Computed values

[DFT (PBE)] K3SbSe4 (R3c): volume per atom = 34.2 Å^3/atom; vs measured: volume 31.74 Å³/atom (diffraction)
[PET-OMat-S+D3(BJ) (machine-learned potential)] YScGa2N4 (I-4, tetragonal): volume per atom = 13.7 Å^3/atom
[PET-MAD-S 1.6 (machine-learned potential)] ordered Al0.2Sc0.8N (I4/m, tetragonal), uniaxial strain ε = +0.75% along [001]: volume per atom = 10.8 Å^3/atom
[DFT (PBE)] MoCo3 (Pm-3m, cubic): volume per atom = 11.6 Å^3/atom; vs measured: MoCo3 (P63/mmc): volume 11.69 Å³/atom (diffraction)
[DFT (LDA)] HfZrTiN3 (P3m1, trigonal): volume per atom = 10.7 Å^3/atom
[PET-MAD-S 1.6 (machine-learned potential)] Ba2Hf2P3Br3 (P-6m2, hexagonal): volume per atom = 28.1 Å^3/atom
[MACE-MPA-0 (machine-learned potential)] Ag2LaNdO4 (I-4m2, tetragonal): volume per atom = 16.6 Å^3/atom
[DFT (PBEsol)] cubic perovskite BaRuO3, 4 GPa: volume per atom = 12.3 Å^3/atom; vs measured: BaRuO3 (R-3m) at ambient pressure: volume 13.78 Å³/atom (diffraction)
[DFT (PBE)] CuGaAsCl (I2_12_12_1, orthorhombic), (100) biaxial strain, ε = -2.4%: volume per atom = 22.6 Å^3/atom
[SevenNet-l3i5 (machine-learned potential)] Ga3PAs2 (Imm2, orthorhombic): volume per atom = 22.6 Å^3/atom
[DFT (LDA)] TaNb5 (P2/m, monoclinic): volume per atom = 17.1 Å^3/atom
[DFT (PBEsol)] FePt3 (P4/mmm, tetragonal), uniaxial strain ε = +0.8% along [001]: volume per atom = 14.3 Å^3/atom; vs measured: unstrained FePt3 (Pm-3m): volume 14.42 Å³/atom (diffraction)